DFT results

We ran r2SCAN on Li2ReO3 in C2/m, No. 12 and found that its maximum local magnetic moment is 0.72 μB, its saturation magnetic polarisation Js is 0.00 T and its energy gain of the FM state over the most stable alternative spin configuration is -132 meV per magnetic atom.
We ran PBE on D019 WCo3 in P63/mmc and found that its maximum local magnetic moment is 0.39 μB, its saturation magnetic polarisation Js is 0.23 T, its absolute value of the spin polarization at EF is 46 % and its energy gain of the FM state over the most stable alternative spin configuration is 8 meV per magnetic atom.
We ran r2SCAN+rVV10 on MnPO4 in C222_1, No. 20 and found that its maximum local magnetic moment is 3.16 μB, its saturation magnetic polarisation Js is 0.00 T and its energy gain of the FM state over the most stable alternative spin configuration is -2 meV per magnetic atom.
When TiCrIr2B2 in P-62m, No. 189 is calculated with r2SCAN, the maximum local magnetic moment is 1.93 μB, the saturation magnetic polarisation Js is 0.12 T, the absolute value of the spin polarization at EF is 20 % and the energy gain of the FM state over the most stable alternative spin configuration is -87 meV per magnetic atom. As measured, TiCrIr2B2 (phase not stated) has a saturation moment per atom of 0.0083 μB (2 K, at 5 T).
We ran r2SCAN on Mn2Se2S in C2/m, No. 12 and found that its maximum local magnetic moment is 4.19 μB, its saturation magnetic polarisation Js is 0.92 T, its absolute value of the spin polarization at EF is 100 % and its energy gain of the FM state over the most stable alternative spin configuration is 20 meV per magnetic atom.
We ran r2SCAN+U on Cs2CuCrCl6 in Fm-3m, No. 225 and found that its maximum local magnetic moment is 2.97 μB, its saturation magnetic polarisation Js is 0.00 T and its energy gain of the FM state over the most stable alternative spin configuration is -7 meV per magnetic atom.
When CuNiF4 in P-42_1m, No. 113 is calculated with r2SCAN, the maximum local magnetic moment is 1.69 μB, the saturation magnetic polarisation Js is 0.00 T and the energy gain of the FM state over the most stable alternative spin configuration is -25 meV per magnetic atom.
We ran r2SCAN+rVV10 on CrOF in P4_2/mmc, No. 131 and found that its maximum local magnetic moment is 2.37 μB, its saturation magnetic polarisation Js is 0.00 T and its energy gain of the FM state over the most stable alternative spin configuration is -31 meV per magnetic atom.
When Cs8Cu7Cl16 in Immm, No. 71 is calculated with r2SCAN, the maximum local magnetic moment is 0.49 μB, the saturation magnetic polarisation Js is 0.00 T and the energy gain of the FM state over the most stable alternative spin configuration is -3 meV per magnetic atom.
We ran PBE on WMn in Pm-3m, No. 221 and found that its maximum local magnetic moment is 0.88 μB, its saturation magnetic polarisation Js is 0.00 T, its absolute value of the spin polarization at EF is 0.0 % and its energy gain of the FM state over the most stable alternative spin configuration is -19.9 meV per magnetic atom.
When ErTiGe in P4/nmm, No. 129 is calculated with PBE (remark: 4f moments left out), the maximum local magnetic moment is 0.22 μB, the saturation magnetic polarisation Js is 0.03 T, the absolute value of the spin polarization at EF is 25 % and the energy gain of the FM state over the most stable alternative spin configuration is 1 meV per magnetic atom. When ErTiGe (P4/nmm) is measured, the ordered moment is 8.6 μB (for Er, give or take 0.2, at 2 K, by neutron diffraction, on a powder) and the saturation moment per atom is 2.767 μB (polycrystal, in a saturating field, 2 K, magnetisation isotherm up to 7 T).
We ran r2SCAN+U on Be2MnO3 in Cc and found that its maximum local magnetic moment is 3.92 μB, its saturation magnetic polarisation Js is 0.00 T and its energy gain of the FM state over the most stable alternative spin configuration is -146 meV per magnetic atom.
When UAu2Al2 in P4/nmm is calculated with r2SCAN, the maximum local magnetic moment is 2.66 μB and the absolute value of the spin polarization at EF is 0.0 %.
We ran r2SCAN+U on CaMnO3 in Imma and found that its maximum local magnetic moment is 2.52 μB, its saturation magnetic polarisation Js is 0.00 T and its energy gain of the FM state over the most stable alternative spin configuration is -30 meV per magnetic atom. In the lab, CaMnO3 (Pnma) shows an ordered moment of 2.6 μB (for Mn).
When Cr2O3(AsO4) in P21 is calculated with r2SCAN+U (remark: the magnetic order is undecided), the maximum local magnetic moment is 2.30 μB, the saturation magnetic polarisation Js is 0.24 T and the energy gain of the FM state over the most stable alternative spin configuration is 1 meV per magnetic atom.
We ran r2SCAN on Mn2SiB2 in P6_3/mmc, No. 194 and found that its maximum local magnetic moment is 1.70 μB, its saturation magnetic polarisation Js is 0.00 T, its absolute value of the spin polarization at EF is 0.0 % and its energy gain of the FM state over the most stable alternative spin configuration is -77 meV per magnetic atom.